r2SCAN run on orthorhombic IrSbS(100) surface [Pca21], 9.0 Å film finished: computed bandgap energy = 0.27 eV
HSE06 run on Au5Zn2Al2 [C2/m], (110) surface, 8.2 Å film finished: computed bandgap energy = 0.00 eV
r2SCAN run on tetragonal Na2CrO4(100) surface [I-42m], 8.3 Å film finished: computed bandgap energy = 2.93 eV
r2SCAN+rVV10 run on tetragonal MgHf2Ir3 [P4/mmm] finished: computed bandgap energy = 0.00 eV
HISS run on Sr2AsCl [R-3m], (11-20) surface, 4.5 Å film finished: computed bandgap energy = 1.88 eV
HSE03 run on orthorhombic Ag4Al3 [Immm] finished: computed bandgap energy = 0.00 eV
HSE06 run on trigonal V2Fe(10-10) surface [P-3m1], 14.0 Å film finished: computed bandgap energy = 0.00 eV
r2SCAN run on PtFeO2 [R-3m], (11-20) surface, 6.9 Å film finished: computed bandgap energy = 0.00 eV
rVV10 run on tetragonal FeRhSe2 [P-4m2], nanosheet, 3 layers finished: computed bandgap energy = 0.00 eV
PBEsol run on orthorhombic Sr3PdP4 [Immm] finished: computed bandgap energy = 0.00 eV
N12-SX run on orthorhombic ZnAlNO [Pca21] finished: computed bandgap energy = 3.93 eV
r2SCAN run on tetragonal BaIrNiSi2(100) surface [I-4m2], 8.0 Å film finished: computed bandgap energy = 0.00 eV
B3PW91 run on wolframite-type GaTaO4 finished: computed bandgap energy = 5.42 eV [observed: band gap 4.61 eV (powder, diffuse reflectance)]
HSE06 run on monoclinic PtPd5(010) surface [C2/m], 4.1 Å film finished: computed bandgap energy = 0.00 eV
PBEsol run on rhombohedral Zr3N2(0001) surface [R-3c], 10.4 Å film finished: computed bandgap energy = 0.00 eV
vdW-DF3-opt2 run on tetragonal AgCuSb(100) surface [P4/nmm], 12.5 Å film finished: computed bandgap energy = 0.00 eV
HSE06 run on tetragonal InAg3Ga4S8 [P4/m] finished: computed bandgap energy = 0.98 eV
HSE06 run on orthorhombic SrCaSnO4 [Cmcm] finished: computed bandgap energy = 4.52 eV
PBEsol run on Y5RhPd4 [P4/mmm], (110) surface, 7.3 Å film finished: computed bandgap energy = 0.00 eV
WC run on monoclinic Mn2PdPtTe8 [C2/m] finished: computed bandgap energy = 0.00 eV
BEEF-vdW run on orthorhombic Ca3Zn3Cd [Imm2] finished: computed bandgap energy = 0.00 eV
HSE06 run on hexagonal LaPt2Ga(11-20) surface [P63/mmc], 10.9 Å film finished: computed bandgap energy = 0.00 eV
HISS run on rhombohedral PtPd3Bi8(0001) surface [R-3], 3.9 Å film finished: computed bandgap energy = 0.00 eV
PBEsol+DMFT run on orthorhombic ZnVO3(010) surface [Cmcm], 5.1 Å film finished: computed bandgap energy = 1.47 eV